tetragonal Cu2MgGeTe4 (I-42m, No. 121) by r2SCAN meta-GGA -> modulus of rigidity (G) 22 GPa, Young's modulus 57 GPa
monoclinic CaY2Se2S2 (P2/m, No. 10) by r2SCAN meta-GGA -> density 3.85 g cm⁻³, decomposition energy (negative if stable) 29 meV/atom, cohesive energy per atom 5.35 eV/atom
orthorhombic HgCr2Se3S (Imm2, No. 44) by r2SCAN meta-GGA -> max. atomic moment 2.88 μB, Js 0.46 T, energy change from FM to the most stable non-FM ordering 11 meV per magnetic atom
double perovskite Ba2YBiO6 (Fm-3m) by r2SCAN meta-GGA -> volume 16 Å³/atom; vs experiment: volume = 15.73 Å³/atom (diffraction)
(100)-oriented orthorhombic K2CuP surface (Cmcm, No. 63) by r2SCAN meta-GGA -> surface energy per unit area 0.3 J/m^2
orthorhombic CaFeO3, j: 1.0, double counting: following, bands: r2scan, kelvin: 600 by r²SCAN+DMFT at 600 K with J = 1 eV, paramagnetic -> gap in the paramagnetic DMFT spectral function 0.0 eV, largest screened local moment along one axis from paramagnetic DMFT 3.78 μB, largest single-axis instantaneous local moment from dynamical mean-field theory 3.944 μB
Ba3CaN2F2 (Cm) by r2SCAN meta-GGA -> net magnetization 0.0 Bohr magnetons per atom
HfZrC (C2/m), (201) surface by GGA-PBEsol -> surface energy per unit area 2.1 J/m^2
orthorhombic CdZn4S5 (Imm2, No. 44) by an optimally tuned hybrid (PBE-based, with a spin-orbit correction) -> theoretical direct–fundamental bandgap difference (optimally tuned hybrid functional) 0.00 eV
ScTi2Al5 (I4/mmm) by the RPA on formation and cohesion (on r²SCAN's orbitals) -> RPA cohesive energy 4.10 eV/atom
yavapaiite-type BaHf(PO4)2 by HSE06 hybrid DFT -> theoretical VBM–CBM gap 6.9 eV
Mn3Al4Si2 (C2) by r2SCAN meta-GGA -> modulus of rigidity (G) 85 GPa, Young's modulus 194 GPa
Si62BP (P-43m), no spin by r2SCAN meta-GGA -> volume 20 Å³/atom
tetragonal CaBeSi2As4 (I-4, No. 82) by r2SCAN meta-GGA -> modulus of rigidity (G) 14 GPa, Young's modulus 40 GPa
(120)-oriented MnGeO3 perovskite surface by r2SCAN meta-GGA -> ionization energy 5.4 eV
(11-20)-oriented rhombohedral CdGa4As4S surface (R3m, No. 160) by r²SCAN+rVV10 -> surface energy per unit area 0.8 J/m^2